## Ta2SiGe3 [Amm2]
HSE results
cell volume per atom: 15.6 Å3/atom

## Ti₃Al [#59]
GGA-PBEsol results
cell volume per atom: 16.2 Å3/atom
lab value: Ti3Al (P63/mmc): volume = 16.72 Å³/atom (300 K, diffraction)

## VZnAl2 [I-4m2]
r²SCAN results
cell volume per atom: 14.2 Å3/atom

## NbSeS [#166], 2:2 superlattice
rev-vdW-DF2 results
cell volume per atom: 20.8 Å3/atom

## Ti₂GaO [#194]
HSE results
cell volume per atom: 12.6 Å3/atom

## Mg₄Ru₂CuAg [#123], 1:1 superlattice
HSE12s results
cell volume per atom: 15.5 Å3/atom

## Cs₂Cd₂PBi [#99]
r²SCAN results
cell volume per atom: 34.3 Å3/atom

## CsBiTe₂ [#160]
HSE results
cell volume per atom: 41.1 Å3/atom

## PtZn3 [I4/mmm]
vdW-DF3-opt2 results
cell volume per atom: 14.0 Å3/atom

## A-type La₂O₃
HSE results
cell volume per atom: 16.3 Å3/atom
lab value: La2O3 (Ia-3): volume = 18.62 Å³/atom (diffraction)

## Sr₂AlInSn₃ [#8], 1:1 superlattice
r²SCAN results
cell volume per atom: 29.4 Å3/atom

## Rb₂K₂ZnCdPbSn [#8], 1:1 superlattice
PET-MAD-S 1.6 (machine-learned potential) results
cell volume per atom: 39.6 Å3/atom

## Hf₃Nb₃Sn₂ [#148], 2:2 superlattice
HSEsol results
cell volume per atom: 19.6 Å3/atom

## Th2CuAgAsPO2 [Pmm2], 1 + 1 superlattice
OFR2 results
cell volume per atom: 16.7 Å3/atom

## Sr2Pt6BC [P4mm], 2 + 2 superlattice
GGA-PBEsol results
cell volume per atom: 16.0 Å3/atom

## NaPoSe₂ [#141]
r²SCAN results
cell volume per atom: 27.0 Å3/atom

## NiZr [P21/m]
EAM (force field) results
remark: doubtful: it relaxed to a cell whose proportions differ from the given one's by over 8%
cell volume per atom: 15.8 Å3/atom
lab value: NiZr (Cmcm): volume = 16.65 Å³/atom (diffraction)

## FeRuAl₂ [#123]
r²SCAN results
cell volume per atom: 12.9 Å3/atom

## InVO4 [Cmcm]
GGA-PBEsol results
cell volume per atom: 13.5 Å3/atom
lab value: volume = 13.53 Å³/atom (diffraction)

## Ti₆TlInN₂ [#123], 1:1 superlattice
GGA-PBEsol results
cell volume per atom: 14.3 Å3/atom

## SiGeO₄ [#82], 1:1 superlattice
PET-MAD-S 1.6 (machine-learned potential) results
cell volume per atom: 15.3 Å3/atom

## SrEu₂Bi₂ [#164]
r²SCAN results
cell volume per atom: 38.7 Å3/atom

## Zr2Sn2S5Se2Te [P3m1], 4 + 4 superlattice
r²SCAN+D3(BJ) results
cell volume per atom: 24.8 Å3/atom

## Ba2AlGaSn2H2 [P3m1], 1 + 1 superlattice
r²SCAN results
cell volume per atom: 24.3 Å3/atom